With DFT-r2SCAN, we obtain for Hf4C3N in Pm-3m a net spin moment of 0.00 μB per atom.
With r2SCAN+rVV10, we obtain for α-CdSO4 a net spin moment of 0.00 μB per atom.
With DFT-r2SCAN, we obtain for LiMgIn in Cmcm a net spin moment of 0.00 μB per atom.
With DFT-r2SCAN, we obtain for spinel ZnCo2S4 a net spin moment of 0.00 μB per atom.
Calculations on 2H-AgAlO2 with r2SCAN+U yield a net spin moment of 0.00 μB per atom.
Calculations on ZrMoO5 in C2/c with DFT-HSE06 yield a net spin moment of 0.00 μB per atom.
With DFT-r2SCAN, we obtain for Sr3Ga4Ge4 in C2/m a net spin moment of 0.00 μB per atom.
With DFT-r2SCAN, we obtain for Hf3Ti2Al3 in P63/mcm a net spin moment of 0.00 μB per atom.
Calculations on Na2SrAl4Si4O16 in Iba2 with DFT-r2SCAN yield a net spin moment of 0.00 μB per atom.
Calculations on Y3BiO7 in Cmcm with DFT-r2SCAN yield a net spin moment of 0.00 μB per atom.
Calculations on CaMg4Ag2 in I4/mmm with DFT-r2SCAN yield a net spin moment of 0.00 μB per atom.
Calculations on Sr2Cu(PO4)2 in C2/m with r2SCAN+U yield a net spin moment of 0.00 μB per atom.
With rev-vdW-DF2, we obtain for Nb3WSe2S6 in Imm2 a net spin moment of 0.00 μB per atom.
With r2SCAN+D4, we obtain for AsTeSe4 in C2/m a net spin moment of 0.00 μB per atom.
Calculations on ordered HfSe1.5S1.5 in Pm with r2SCAN+rVV10 yield a net spin moment of 0.00 μB per atom.
With DFT-r2SCAN, we obtain for MnFeCoAl in F-43m a net spin moment of 0.74 μB per atom. As measured, it has a saturation moment per atom of 0.775 μB (5 K, SQUID magnetometry).